DFT results

## Rh₅B₄ (P6₃/mmc)
r2SCAN results
bulk modulus: 269 GPa

## alpha-CuInSe₂
r²SCAN+rVV10 results
cell volume per atom: 24.2 Å³ per atom
experimental value: volume 24.26 Å³/atom (diffraction)

## beta-SrCN₂ (R-3m)
HSE06 results
calculated band gap: 4.38 eV

## α-LaB₃O₆
r²SCAN+rVV10 results
net magnetic moment μ: 0.00 μ_B/atom